Relaxed structures from a DFT study of K on Li's site in LiNbO3 (R3c)

They can include metastable forms and reference structures, such as a clean host or a free molecule. Learned potentials proposed many of the starting structures, and made any amorphous part.

A periodic cell (KLi15Nb16O48, charge +2), relaxed in DD-RSH-CAM with forces of up to 0.13 eV/Å left:
80
Lattice="-5.1376 -8.8986 0 -10.2753 0 0 -5.1376 -2.9662 -9.2559" pbc="T T T"
Li -12.834 -7.405 -9.253
Li -17.911 -7.31 -9.252
O -10.556 -9.755 -9.032
Nb -17.776 -10.314 -8.704
Nb -15.435 -5.96 -8.514
Nb -10.335 -5.937 -8.512
Nb -12.929 -10.385 -8.424
O -9.552 -10.318 -8.186
O -17.365 -8.841 -7.657
O -14.871 -4.38 -7.678
O -9.733 -4.368 -7.672
O -14.543 -10.608 -7.625
O -14.453 -7.212 -7.587
O -9.295 -7.178 -7.617
O -11.957 -6.169 -7.642
O -6.791 -6.169 -7.635
O -6.796 -2.785 -7.561
O -11.963 -2.709 -7.606
O -12.413 -8.85 -7.545
Li -10.368 -8.837 -7.033
Li -7.807 -4.499 -6.986
Li -12.933 -4.396 -7.039
Li -15.453 -8.859 -6.905
Nb -12.89 -7.403 -6.185
Nb -7.721 -7.425 -6.224
Nb -5.223 -3.057 -6.216
Nb -10.282 -2.971 -6.194
O -13.826 -3.188 -5.456
O -10.863 -10.341 -5.436
O -8.722 -8.734 -5.376
O -16.031 -10.356 -5.307
O -16.387 -7.648 -5.303
O -11.245 -7.629 -5.349
O -13.533 -5.883 -5.28
O -8.306 -5.895 -5.305
O -11.301 -4.311 -5.349
O -6.142 -4.301 -5.265
O -8.7 -3.21 -5.319
O -13.892 -8.666 -5.25
Li -12.829 -10.379 -4.657
Li -15.44 -5.972 -4.654
Li -10.245 -5.994 -4.673
Li -12.87 -1.539 -4.719
Nb -10.281 -8.928 -3.984
Nb -12.749 -4.485 -3.993
Nb -15.453 -8.903 -3.899
Nb -7.68 -4.514 -3.863
O -11.901 -9.186 -3.145
O -9.667 -7.411 -3.067
O -12.295 -2.918 -3.14
O -6.775 -9.155 -2.998
O -11.802 -5.717 -3.014
O -9.322 -4.687 -2.976
O -4.19 -4.619 -3.009
O -7.097 -2.935 -3.045
O -9.315 -1.261 -2.964
O -4.165 -1.317 -3.032
O -6.706 -5.748 -2.929
O -14.919 -7.386 -2.843
Li -7.791 -7.498 -2.477
Li -12.817 -7.486 -2.44
Li -10.304 -2.953 -2.338
Li -5.188 -2.916 -2.328
Nb -2.668 -1.588 -1.652
Nb -10.133 -5.946 -1.616
Nb -4.889 -5.72 -1.649
Nb -7.644 -1.514 -1.639
O -13.149 -8.774 -0.862
O -13.549 -6.004 -0.855
O -8.48 -6.267 -0.759
O -11.399 -2.17 -0.811
K -15.517 -8.964 -0.656
O -8.096 -8.878 -0.689
O -5.796 -4.391 -0.725
O -3.689 -2.8 -0.722
O -8.735 -2.674 -0.67
O -6.053 -1.737 -0.727
O -11.123 -7.266 -0.645
O -10.751 -4.578 -0.606
Li -5.07 -0.108 -0.05

A periodic cell (KLi15Nb16O48, charge +1, net moment 1 μB), relaxed in DD-RSH-CAM with forces of up to 0.23 eV/Å left:
80
Lattice="-5.1376 -8.8986 0 -10.2753 0 0 -5.1376 -2.9662 -9.2559" pbc="T T T"
Li -15.401 -11.853 -9.249
Li -12.823 -7.43 -9.189
Nb -17.901 -10.293 -8.476
Nb -12.867 -10.349 -8.532
Nb -15.445 -5.979 -8.521
Nb -10.271 -5.922 -8.512
O -9.244 -10.626 -7.653
O -14.399 -7.257 -7.672
O -11.91 -6.155 -7.656
O -14.828 -4.466 -7.652
O -6.71 -2.728 -7.658
O -14.487 -10.603 -7.649
O -17.289 -8.797 -7.605
O -12.24 -8.844 -7.638
O -9.265 -7.217 -7.644
O -6.778 -6.156 -7.614
O -9.661 -4.404 -7.644
O -11.827 -2.746 -7.627
Li -10.272 -8.914 -6.973
Li -12.856 -4.447 -6.967
Li -7.699 -4.398 -7.014
Li -15.348 -8.896 -6.944
Nb -5.14 -2.979 -6.257
Nb -12.843 -7.411 -6.228
Nb -7.684 -7.419 -6.215
Nb -10.277 -2.947 -6.209
O -10.854 -10.332 -5.405
O -8.695 -8.712 -5.359
O -13.473 -5.898 -5.355
O -6.181 -4.246 -5.383
O -13.803 -3.23 -5.369
O -16.023 -10.339 -5.311
O -13.868 -8.69 -5.336
O -16.379 -7.609 -5.282
O -11.223 -7.637 -5.338
O -8.372 -5.882 -5.334
O -11.283 -4.264 -5.344
O -8.656 -3.167 -5.333
Li -12.792 -10.335 -4.764
Li -10.332 -5.946 -4.686
Li -5.139 -5.89 -4.64
Li -12.838 -1.536 -4.642
Nb -10.251 -8.902 -3.95
Nb -7.758 -4.543 -4.001
Nb -15.403 -8.884 -3.89
Nb -12.843 -4.464 -3.95
O -11.881 -9.196 -3.126
O -6.695 -5.719 -3.099
O -7.022 -2.97 -3.058
O -12.265 -2.938 -3.094
O -4.118 -1.323 -3.06
O -6.717 -9.146 -2.964
O -14.809 -7.398 -2.951
O -9.665 -7.412 -3.029
O -11.858 -5.761 -3.045
O -9.333 -4.677 -3.016
O -4.21 -4.684 -3.049
O -9.252 -1.251 -2.958
Li -12.831 -7.438 -2.44
Li -5.046 -3.008 -2.351
Li -7.677 -7.418 -2.273
Li -10.343 -2.928 -2.334
Nb -7.554 -1.711 -1.78
Nb -10.291 -5.935 -1.609
Nb -5.148 -5.818 -1.603
Nb -2.647 -1.533 -1.627
O -13.059 -8.726 -0.877
O -6.339 -6.969 -0.777
O -11.359 -2.019 -0.766
O -8.261 -8.899 -0.699
O -11.305 -7.241 -0.697
O -8.733 -6.177 -0.681
O -10.904 -4.488 -0.668
O -5.794 -4.32 -0.738
O -3.656 -2.816 -0.738
O -8.714 -2.674 -0.72
O -6.05 -1.689 -0.729
O -13.874 -6.14 -0.629
K -15.324 -8.912 -0.506
Li -2.599 -4.398 -0.027

A periodic cell (KLi15Nb16O48), relaxed in DD-RSH-CAM with forces of up to 0.16 eV/Å left:
80
Lattice="-5.1376 -8.8986 0 -10.2753 0 0 -5.1376 -2.9662 -9.2559" pbc="T T T"
Nb -17.92 -10.371 -8.529
Nb -12.875 -10.334 -8.528
Nb -15.43 -5.986 -8.529
Nb -10.271 -5.93 -8.51
O -14.494 -10.594 -7.653
O -17.332 -8.846 -7.651
O -9.258 -10.62 -7.646
O -12.228 -8.846 -7.622
O -14.405 -7.261 -7.649
O -9.268 -7.237 -7.645
O -11.907 -6.158 -7.65
O -6.773 -6.175 -7.626
O -14.837 -4.47 -7.645
O -9.646 -4.41 -7.644
O -11.818 -2.781 -7.623
O -6.725 -2.713 -7.645
Li -10.252 -8.921 -6.976
Li -12.865 -4.459 -6.972
Li -7.688 -4.429 -6.978
Li -15.408 -8.902 -6.946
Nb -5.136 -2.965 -6.263
Nb -12.839 -7.424 -6.216
Nb -7.697 -7.407 -6.217
Nb -10.283 -2.961 -6.218
O -10.855 -10.331 -5.385
O -8.697 -8.72 -5.35
O -13.477 -5.905 -5.351
O -6.174 -4.236 -5.384
O -13.798 -3.229 -5.375
O -16.024 -10.351 -5.323
O -13.848 -8.705 -5.322
O -16.366 -7.641 -5.314
O -11.215 -7.628 -5.332
O -8.333 -5.894 -5.341
O -11.277 -4.27 -5.34
O -8.652 -3.169 -5.341
Li -12.794 -10.365 -4.673
Li -5.17 -5.898 -4.668
Li -12.848 -1.526 -4.667
Li -10.271 -5.929 -4.644
Nb -15.408 -8.897 -3.89
Nb -10.249 -8.884 -3.945
Nb -12.839 -4.473 -3.944
Nb -7.724 -4.435 -3.945
O -11.869 -9.162 -3.105
O -6.683 -5.701 -3.101
O -4.209 -4.666 -3.054
O -12.269 -2.939 -3.098
O -7.062 -2.922 -3.051
O -4.134 -1.317 -3.05
O -6.731 -9.145 -2.972
O -14.821 -7.4 -2.967
O -9.636 -7.389 -3.034
O -11.853 -5.756 -3.036
O -9.331 -4.657 -3.041
O -9.269 -1.262 -2.965
Li -12.823 -7.458 -2.334
Li -7.671 -7.385 -2.335
Li -10.316 -2.958 -2.329
Li -5.134 -2.968 -2.34
Nb -10.271 -5.93 -1.606
Nb -5.147 -5.823 -1.625
Nb -7.607 -1.527 -1.627
Nb -2.656 -1.543 -1.623
O -13.092 -8.821 -0.786
O -6.361 -6.936 -0.786
O -11.372 -2.038 -0.773
O -8.266 -8.899 -0.693
O -11.223 -7.199 -0.681
O -13.855 -6.191 -0.684
O -8.702 -6.117 -0.672
O -10.897 -4.472 -0.685
O -5.776 -4.335 -0.726
O -3.634 -2.837 -0.725
O -8.711 -2.705 -0.69
O -6.006 -1.732 -0.718
K -15.406 -8.898 -0.49
Li -7.699 -4.432 -0.005
Li -2.577 -4.449 -0.005
Li -5.124 -0.007 -0.01

A periodic cell (KLi15Nb16O48, charge -1, net moment 1 μB), relaxed in DD-RSH-CAM with forces of up to 0.16 eV/Å left:
80
Lattice="-5.1376 -8.8986 0 -10.2753 0 0 -5.1376 -2.9662 -9.2559" pbc="T T T"
Nb -12.853 -10.358 -8.585
Nb -10.266 -5.975 -8.56
Nb -17.925 -10.366 -8.533
Nb -15.428 -5.98 -8.538
O -9.266 -10.608 -7.656
O -14.418 -7.257 -7.651
O -14.832 -4.463 -7.66
O -14.506 -10.599 -7.644
O -17.322 -8.85 -7.647
O -12.274 -8.865 -7.556
O -9.26 -7.254 -7.646
O -11.911 -6.151 -7.639
O -6.772 -6.174 -7.63
O -9.675 -4.425 -7.629
O -11.837 -2.78 -7.627
O -6.712 -2.726 -7.645
Li -15.391 -8.909 -6.962
Li -10.272 -8.928 -6.984
Li -12.857 -4.455 -6.978
Li -7.704 -4.433 -7
Nb -12.803 -7.421 -6.258
Nb -10.245 -2.954 -6.274
Nb -5.149 -2.963 -6.273
Nb -7.702 -7.408 -6.22
O -10.861 -10.331 -5.387
O -6.167 -4.244 -5.383
O -13.805 -3.216 -5.393
O -16.02 -10.346 -5.314
O -8.691 -8.728 -5.347
O -13.855 -8.643 -5.264
O -16.377 -7.631 -5.31
O -11.195 -7.622 -5.331
O -13.485 -5.89 -5.348
O -8.338 -5.895 -5.345
O -11.28 -4.236 -5.324
O -8.636 -3.17 -5.346
Li -12.793 -10.343 -4.689
Li -10.274 -5.908 -4.663
Li -5.158 -5.903 -4.679
Li -12.835 -1.55 -4.678
Nb -12.828 -4.496 -3.998
Nb -15.394 -8.934 -3.936
Nb -10.248 -8.879 -3.947
Nb -7.723 -4.431 -3.947
O -11.872 -9.157 -3.109
O -6.694 -5.704 -3.1
O -4.207 -4.658 -3.053
O -12.299 -2.941 -3.087
O -7.055 -2.925 -3.05
O -9.627 -7.392 -3.03
O -11.848 -5.767 -3.044
O -9.332 -4.656 -3.045
O -9.263 -1.279 -2.969
O -4.152 -1.315 -3.048
O -6.743 -9.142 -2.949
O -14.869 -7.419 -2.909
Li -12.846 -7.466 -2.353
Li -10.336 -2.962 -2.357
Li -7.649 -7.394 -2.333
Li -5.118 -2.983 -2.322
Nb -5.1 -5.843 -1.677
Nb -2.622 -1.534 -1.671
Nb -10.286 -5.933 -1.612
Nb -7.61 -1.528 -1.629
O -13.106 -8.825 -0.789
O -11.354 -2.036 -0.778
O -8.271 -8.895 -0.686
O -11.222 -7.212 -0.684
O -6.376 -6.877 -0.716
O -13.826 -6.188 -0.689
O -8.726 -6.105 -0.669
O -10.912 -4.474 -0.691
O -5.767 -4.323 -0.708
O -3.625 -2.798 -0.701
O -8.701 -2.717 -0.691
O -6.012 -1.717 -0.725
K -15.421 -8.872 -0.529
Li -7.676 -4.453 -0.018
Li -2.579 -4.433 -0.022
Li -5.105 -0.021 -0.011

A periodic cell (KLi15Nb16O48, charge +1, net moment 1 μB), relaxed in DD-RSH-CAM with forces of up to 0.12 eV/Å left:
80
Lattice="-5.1376 -8.8986 0 -10.2753 0 0 -5.1376 -2.9662 -9.2559" pbc="T T T"
Li -7.705 -7.42 -9.244
Li -10.292 -2.96 -9.204
Nb -17.935 -10.37 -8.528
Nb -12.862 -10.324 -8.516
Nb -15.368 -6.043 -8.466
Nb -10.264 -5.929 -8.509
O -14.491 -10.599 -7.669
O -9.276 -10.626 -7.656
O -17.34 -8.846 -7.644
O -12.208 -8.848 -7.607
O -14.381 -7.324 -7.601
O -9.251 -7.226 -7.643
O -11.89 -6.167 -7.644
O -6.736 -6.182 -7.625
O -14.839 -4.482 -7.648
O -9.64 -4.407 -7.648
O -11.809 -2.771 -7.633
O -6.722 -2.721 -7.648
Li -10.225 -8.927 -7.013
Li -12.85 -4.434 -6.972
Li -7.689 -4.436 -6.967
Li -15.429 -8.953 -6.933
Nb -5.146 -2.953 -6.253
Nb -12.852 -7.423 -6.207
Nb -7.687 -7.415 -6.206
Nb -10.269 -2.965 -6.226
O -10.86 -10.317 -5.384
O -6.168 -4.231 -5.372
O -13.798 -3.225 -5.391
O -15.998 -10.34 -5.332
O -13.812 -8.706 -5.287
O -8.69 -8.719 -5.335
O -16.355 -7.649 -5.301
O -11.181 -7.596 -5.323
O -13.471 -5.911 -5.35
O -8.321 -5.893 -5.341
O -11.28 -4.256 -5.342
O -8.647 -3.179 -5.343
Li -12.824 -1.542 -4.763
Li -10.252 -5.864 -4.666
Li -5.179 -5.898 -4.645
Li -7.662 -1.492 -4.644
Nb -10.321 -8.793 -3.996
Nb -15.401 -8.903 -3.888
Nb -12.851 -4.462 -3.946
Nb -7.713 -4.435 -3.946
O -11.873 -9.141 -3.101
O -6.681 -5.702 -3.091
O -4.215 -4.67 -3.055
O -12.29 -2.908 -3.117
O -4.195 -1.324 -3.054
O -6.725 -9.16 -2.955
O -14.823 -7.408 -2.955
O -9.647 -7.378 -3.01
O -11.852 -5.721 -3.027
O -9.33 -4.652 -3.048
O -7.077 -2.91 -3.045
O -9.269 -1.267 -2.949
Li -10.288 -2.959 -2.427
Li -12.847 -7.438 -2.283
Li -7.637 -7.366 -2.333
Li -5.208 -3.023 -2.346
Nb -2.836 -1.494 -1.77
Nb -10.266 -5.907 -1.603
Nb -5.139 -5.833 -1.626
Nb -7.603 -1.528 -1.603
O -11.301 -2.116 -0.863
O -13.129 -8.821 -0.776
O -6.345 -6.951 -0.77
O -8.235 -8.909 -0.718
O -11.25 -7.148 -0.683
O -13.851 -6.19 -0.685
O -8.709 -6.105 -0.655
O -10.892 -4.382 -0.692
O -5.742 -4.325 -0.733
O -3.568 -2.816 -0.732
O -5.984 -1.724 -0.728
O -8.661 -2.713 -0.638
K -15.459 -8.968 -0.496
Li -7.64 -4.439 -0.023
